TaRhNi4 (No. 216); PET-OMat-S (machine-learned potential); polycrystalline P-wave velocity 5.723 km s⁻¹; vt (polycrystal) 3.086 km s⁻¹; Debye temperature (elastic) 445.3 K
L12 TiAl3 (Pm-3m); MACE-MPA-0 (machine-learned potential); polycrystalline P-wave velocity 7.679 km s⁻¹; vt (polycrystal) 4.392 km s⁻¹; Debye temperature (elastic) 582.3 K; vs measured: TiAl3 (I4/mmm): Debye temperature = 681 K (single crystal, 295 K, from elastic constants, ultrasonic velocities)